demicheleite-(Cl) (bismuth sulfochloride) in Pnma, uniaxially strained by +2% along [010] / PBE+D3 / calculated minimum direct energy gap: 1.768 eV; vs observed: unstrained BiSCl (Pnma): band gap 1.9 eV (powder)
rhombohedral potassium niobate, +1.6% biaxial strain parallel to (0001) / HSE06@PBE / calculated minimum direct energy gap: 5.368 eV
tetragonal perovskite barium titanate, external pressure of 2 GPa / HSE06 / calculated minimum direct energy gap: 3.578 eV; vs observed: BaTiO3 (P4mm) at ambient pressure: smallest direct gap 3.05 eV (298 K, optical absorption)
Bi$_2$AuCuS$_4$ in Pm, +0.75% biaxial strain parallel to (001) / PBEsol (remark: doubtful: the gap is so narrow that the bands may be crossed or inverted) / calculated minimum direct energy gap: 0.139 eV
rock-salt GeS in Fm-3m / HSE06 (remark: doubtful: the gap is so narrow that the bands may be crossed or inverted) / calculated minimum direct energy gap: 0.093 eV; vs observed: GeS (Pnma): smallest direct gap 1.7 eV (single crystal, 20 K, photoreflectance)
Ag$_2$Se (silver selenide) in Pn$\bar{3}$m / PBE0@PBE / calculated minimum direct energy gap: 3.335 eV; vs observed: Ag2Se (P212121): band gap 0.07 eV (approximate)
GeSi$_5$ in Pmma, external pressure of 1.5 GPa / HSEsol / calculated minimum direct energy gap: 1.243 eV
Hf$_3$SiO$_8$ in Cmmm / HSE06 / calculated minimum direct energy gap: 4.449 eV
NaCdP in P6$_3$mc / PBE0 / calculated minimum direct energy gap: 1.623 eV
ordered In$_{0.25}$Ga$_{0.75}$Te in P3m1 / GW (G0W0@PBE) / calculated minimum direct energy gap: 0.943 eV
ordered GeS$_{0.5}$Se$_{0.5}$, two-dimensional structure, under an in-plane biaxial strain of -2% / WC / calculated minimum direct energy gap: 0.903 eV
ordered Mg$_{0.5}$Zn$_{0.5}$WO$_4$ in P2 / HSE06@PBE / calculated minimum direct energy gap: 5.017 eV
MgGeO3 in I4/mcm, at 2.5 GPa / LDA / calculated minimum direct energy gap: 2.122 eV; vs observed: MgGeO3 (Pbca) at ambient pressure: optical gap 5.68 eV (polycrystal, 295 K, diffuse reflectance)
ordered Sc$_{0.5}$In$_{0.5}$N in P4/mmm / HSE06 / calculated minimum direct energy gap: 2.064 eV
K$_2$ZrWCl$_6$ in P$\bar{3}$m1 / HSE06@PBE / calculated minimum direct energy gap: 0.966 eV
Na$_2$HgO$_2$ in I4/mmm, +1.2% shear deformation between [100] and [001] / GW (G0W0@PBEsol) / calculated minimum direct energy gap: 3.628 eV
B20 ruthenium monosilicide / LDA / calculated minimum direct energy gap: 0.305 eV; vs observed: band gap 0.26 eV (electrical transport)
anatase TiO2 in I41/amd / GW (G0W0@PBEsol) / calculated minimum direct energy gap: 3.962 eV; vs observed: smallest direct gap 3.5 eV (anatase)
HfNiSi in F$\bar{4}$3m, external pressure of 16 GPa / PBE0 / calculated minimum direct energy gap: 2.235 eV
Sr2SnTiO6 in P4/mmm / PBEsol / calculated minimum direct energy gap: 2.347 eV
GeSiN$_2$O in Cm, ε = +1.5% along [100], all other strain components zero / PBEsol / calculated minimum direct energy gap: 3.354 eV
ordered Cd$_{0.2}$Zn$_{0.8}$Se in I$\bar{4}$m2 / PBE / calculated minimum direct energy gap: 0.997 eV; vs observed: Cd0.2Zn0.8Se (alloy, zincblende, F-43m): band gap 2.37 eV (film, 300 K, spectroscopic ellipsometry)
baddeleyite (zirconia), -2.25% biaxial strain parallel to (010) / HSE06@PBE / calculated minimum direct energy gap: 6.000 eV; vs observed: unstrained ZrO2 (monoclinic, P21/c): smallest direct gap 5.3 eV (electron energy loss spectroscopy)
KFeTe$_2$ in C2/c / HSE06 / calculated minimum direct energy gap: 1.374 eV / largest atomic spin magnetic moment: 3.543 μB
1T-hafnium diselenide in P$\bar{3}$m1 / HSE06 / calculated minimum direct energy gap: 2.155 eV; vs observed: smallest direct gap 2.02 eV (1T, reflectivity)
ordered PbZr$_{0.5}$Ti$_{0.5}$O$_3$ in I4mm, +1% biaxial strain parallel to (100) / rev-vdW-DF2 / calculated minimum direct energy gap: 2.518 eV
LiNbO$_2$S in Cc / HSE06@PBE / calculated minimum direct energy gap: 2.030 eV
cubic lanthanum oxyfluoride in F$\bar{4}$3m / GW (G0W0@PBE) / calculated minimum direct energy gap: 7.470 eV
Pb$_4$HgSnSe$_6$ in P$\bar{3}$m1 / r2SCAN+rVV10 / calculated minimum direct energy gap: 0.416 eV
Mo2S3Se, sheet / revPBE / calculated minimum direct energy gap: 1.747 eV
rock-salt calcium sulfide in Fm$\bar{3}$m / rSCAN / calculated minimum direct energy gap: 3.628 eV; vs observed: smallest direct gap 5.3 eV
HfW$_2$S$_3$Se$_3$, two-dimensional structure, under an in-plane biaxial strain of +1.5% / HSE06@PBE / calculated minimum direct energy gap: 0.922 eV